Calculated properties

crystal & symmetry & system & method & remark & result & experiment \\
\hline
AgRhCu2 & P3m1 & constrained to the Ru2RhAg lattice & DFT (PBEsol) & - & resistivity times mean free path, ρλ (in the basal plane) 6.915 10⁻¹⁶ Ω m²; resistivity times mean free path, ρλ (along c) 14.02 10⁻¹⁶ Ω m² & - \\
CsCl-type AgY & - & - & DFT (PBEsol) & - & volume 23.0 Å³/atom & volume 23.52 Å³/atom (diffraction) \\
Rh2LaB2C & I4/mmm & - & BLYP & - & volume 13.7 Å³/atom & - \\
WCr3 & Fm-3m & - & DFT-LDA & doubtful: it includes the strain energy of another functional's geometry & energy of mixing from Cr and W in the Im-3m structure 67.48 meV/atom & - \\
ScAuGe & P63mc & -1.5% biaxial strain in the (0001) plane & DFT (PBEsol) & - & energy relative to the unstrained cell 7.270 meV/atom; mean in-plane stress, positive in tension -4.358 GPa & - \\
NaCl-type SrSe & - & - & DFT-LDA & - & hole mass (harmonic mean over directions) 0.395 m_e & - \\
TaAs2 & I4/mmm & - & DFT (PBEsol) & without LO-TO splitting & highest zone-center phonon frequency 220 cm-1 & TaAs2 (monoclinic, C2/m): highest zone-centre phonon 286.3 cm⁻¹ (single crystal, 10 K, polarized Raman scattering) \\
B2 AlNi & - & - & r2SCAN+rVV10 & - & density of states within about 0.2 eV of the Fermi level 0.399 states/eV per atom; mean Fermi velocity 7.224 10⁵ m/s & - \\
Li2CaPbO4 & I-42m & - & DFT-LDA & - & mean electron effective mass 0.55 m_e & - \\
TiWRuIr & P4mm & - & r2SCAN meta-GGA & - & density of states within about 0.2 eV of the Fermi level 0.878 states/eV per atom; mean Fermi velocity 3.028 10⁵ m/s; Drude plasma energy (mean over directions) 4.432 eV; Drude plasma energy (in the basal plane) 5.156 eV; Drude plasma energy (along c) 2.402 eV; resistivity times mean free path, ρλ (mean over directions) 9.942 10⁻¹⁶ Ω m² & - \\
NbAl3 & I4/mmm & on the lattice of CuAl3 & WC & doubtful & density of states within about 0.2 eV of the Fermi level 0.135 states/eV per atom & - \\
LiBC & P63/mmc & P = 3 GPa & DFT (PBEsol) & - & volume 7.4 Å³/atom & - \\
RuCu2Al & F-43m & on the lattice of NiCu2Al & DFT (PBEsol) & - & mean distance to the nearest neighbour 2.469 Å; mean distance from the Ru site to its 8 nearest neighbours 2.469 Å & - \\
W2TaAg & Cmm2 & - & DFT (PBEsol) & - & density 16.67 g/cm³; mean distance to the nearest neighbour 2.720 Å; lattice constant a 3.191 Å; lattice constant b 4.451 Å; lattice constant c 9.210 Å; mean distance from the Ag site to its 14 nearest neighbours 2.984 Å & - \\
LiI & P63/mmc & - & SCAN & - & energy relative to the rocksalt structure 2.08 meV/atom & - \\
Cu2NbTi & P-6m2 & - & r2SCAN meta-GGA & - & formation energy 0.21 eV/atom & - \\